Calculated properties

According to r2SCAN, Ac2Sc4O8IBr (I4/mmm) has a harmonic average of the effective mass of holes over crystal directions of 1.565 mₑ. At the PBEsol+DMFT level, BeMnO2 (I-42d) (on the lattice of BeCdO2) shows a largest persistent d-electron local moment in the paramagnet of 4.845 μ_B and a maximum instantaneous local moment of a d shell of 4.861 μ_B. When C28H32CdO9 (C2) at ambient pressure is measured, the volume is 9.73 Å³/atom (295 K, diffraction). At the rVV10 level, C28H32CdO9 (#5) (at a pressure of 3 GPa) shows a volume per atom of 8.0 Å³/atom. At the PBEsol level, Be3Hg2S4Se (#119) shows a calculated min. direct gap of 1.317 eV. At the HSE06 level, Ni5Mn (#189) shows a density of electronic states g(E) within roughly 0.2 eV on either side of the Fermi level of 0.365 states/eV per atom, a near-E_F spin polarization of -35.20 % and a highest spin magnetic moment among all atomic sites of 4.036 μ_B. According to HSE06, Fe3ZnCd2 (P4/mmm) has a calculated electronic band gap of 0.00 eV. According to rVV10, Sn2GeTeSe3 (#1) (ordered, space group P1, 42% unlike pairs) (remark: doubtful: it includes the strain energy of another functional's geometry) has a ΔE relative to the Cm configuration of 3.013 meV atom⁻¹. At the HSE06 level, SnCu2BeTe4 (#82) shows a calculated electronic band gap of 0.75 eV. At the r2SCAN level, Al2Fe7 (#164) shows a calculated electronic band gap of 0.00 eV. According to PBEsol, Bi2ScKO6 (#146) has a volume per atom of 14.9 Å³/atom. In experiments on unstrained In3S4 (Fd-3m), the volume is 22.02 Å³/atom (diffraction). According to BEEF-vdW, In3S4 (#65) (uniaxial strain ∥ [010]: -1%) has a volume per atom of 23.7 Å³/atom. At the SevenNet-l3i5 (machine-learned potential) level, LuLi3As2 (#164) shows a modulus of rigidity (Hill average) of 37.28 GPa, a VRH Young's modulus of 91.98 GPa, a single-crystal elastic constant C11 of 116.8 GPa, a single-crystal elastic constant C12 of 29.52 GPa, a single-crystal elastic constant C13 of 29.64 GPa and a single-crystal elastic constant C33 of 107.4 GPa.